When the Cu2TiHfGe2 (100) surface (I4mm) (t_film = 5.5 Å) is calculated with RPBE, the work function is 3.94 eV. When Cu6SbAsSe8 (Amm2) is calculated with PW91, the electronic density of states near the Fermi level (within about 0.4 eV) is 0.382 states/eV per atom. When the SnO2 (100) surface (P42/nmc) (t_film = 7.2 Å) is calculated with HSE, the computed energy gap is 1.62 eV. Experiment gives bulk SnO2 (P42/mnm) a band gap of 3.6 eV (300 K, optical). When a neutral vacant silicon site (site 3 of 5) in SnSi7 (Pmm2) (simulation box of 32 atoms) is calculated with AM05, the computed electronic gap between occupied and empty levels is 0.000 eV. We ran r²SCAN on SrMgC2O6 (Pmc21) and found that its ΔH_f is -2.28 eV atom⁻¹. When Tl3AsSeS2 (Cm) is calculated with MACE-MPA-0 (machine-learned potential), the arithmetic mean of the Voigt and Reuss shear moduli is 3.86 GPa, the modulus of elasticity (Hill average) is 10.39 GPa, the highest phonon frequency at q = 0 for the cell used in the calculation is 327.0 cm-1, the VRH Poisson's ratio is 0.346, the longitudinal wave speed c_L in a polycrystal is 1.581 km/s and the aggregate shear-wave velocity V_S is 0.767 km/s. When Ti2HfSr2BaO9 (P-3m1) is calculated with GGA-PBE, the conduction-band effective mass is 0.65 m_e. We ran MEAM (force field) on the MoPt2-type Pt2V (001) surface (t_film = 12.6 Å) and found that its γ_surf is 2.91 J/m^2. When the Cr2WNbN2 (100) surface (P4/nmm) (t_film = 7.5 Å) is calculated with GGA-PBE (remark: doubtful), the average distance from each atom to its closest neighbor is 2.001 angstrom, the slab thickness d between the centres of the outermost atoms is 6.463 angstrom and the shortest interatomic distance d_min is 1.851 angstrom. When the MnFeSSe (11-20) surface (R3m) (t_film = 5.2 Å) is calculated with r²SCAN, the work function is 4.32 eV. We ran PET-OMat-S (machine-learned potential) on the NiRuSi (10-10) surface (P-62m) (t_film = 11.5 Å) and found that its γ_surf is 2.06 J/m^2. When the HfSiC2 (11-20) surface (P3m1) (t_film = 5.0 Å) is calculated with HSE06@PBE, the computed energy gap is 1.16 eV. When a hafnium atom occupying an yttrium lattice site in Ru3YB2 (P6/mmm) (1-in-6 replacement) is calculated with GGA-PBEsol, the electronic density of states near the Fermi level (within about 0.4 eV) is 0.630 states/eV per atom. We ran r²SCAN on the Co4SiGe3 (010) surface (Cm) (t_film = 9.1 Å) and found that its work function is 4.92 eV. We ran GGA-PBE on Ge3SiO8 (P2) and found that its length of lattice vector a is 4.309 angstrom, its lattice parameter b is 5.331 angstrom and its c is 4.758 angstrom. We ran GGA-PBEsol on the Mn2Sb (100) surface (P4/nmm) (t_film = 5.8 Å) (remark: not the ground state) and found that its magnetic moment is 1.78 μB/atom.